Calculated properties

Crystal  Space group  Case  experiment  Method  Remark  Result
CaOSeZn  P6_3mc  in the CaZnOS lattice  -  r2SCAN meta-GGA  -  lowest zone-center optical phonon frequency (negative if imaginary) 65.22 cm-1
Nb5Ni  Cmmm  -  Nb5Ni (Fd-3m): volume = 16.44 Å³/atom (diffraction)  MACE-MPA-0 (machine-learned potential)  -  average volume per atom 17.0 Å³ per atom
Ga3La2Ni  Pmm2  -  -  GGA-PBEsol  -  average volume per atom 21.6 Å³ per atom
BaF4Sr  P4/mmm  m/n superlattice, m = 1, n = 1  -  GLLB-SC  -  calculated band gap Eg 12.11 eV
F6MnPt  R-3  +3% [11-20] uniaxial strain, lateral dimensions fixed  -  GGA-PBEsol  -  magnetic moment per atom 0.00 μB/atom
Ag2FePd3  P4/mmm  -  -  EAM (force field)  doubtful: it relaxed to a cell whose proportions differ from the given one's by over 8%  average volume per atom 14.9 Å³ per atom
Nb6Ga2C  P4/mmm  -  -  GGA-PBEsol  -  incompressibility 190 GPa
AlCl6MgTl  P312  -  -  r2SCAN meta-GGA  without LO-TO splitting  top zone-centre optical mode 376 cm-1
InZr5  P-62m  -  -  r2SCAN meta-GGA  -  average DOS within approximately ±0.2 eV of the Fermi level 0.764 states/eV per atom; direction-averaged Drude plasma frequency 2.509 eV; ωp (basal plane) 2.344 eV; c-axis Drude plasma frequency 2.809 eV; direction-averaged ρλ 22.41 10⁻¹⁶ Ω m²; ρ0λ within the basal plane 24.51 10⁻¹⁶ Ω m²
B2C2Y  I4/mcm  -  B2C2Y (phase not stated): band gap = 0 eV (a metal, no gap)  HLE17  -  calculated band gap Eg 0.00 eV
AuCoSr4  P4/mmm  -  -  r2SCAN+rVV10  -  magnetic moment per atom 0.26 μB/atom
TiTaCN  P31m  -  -  PET-OMat-S (machine-learned potential)  -  average volume per atom 11.5 Å³ per atom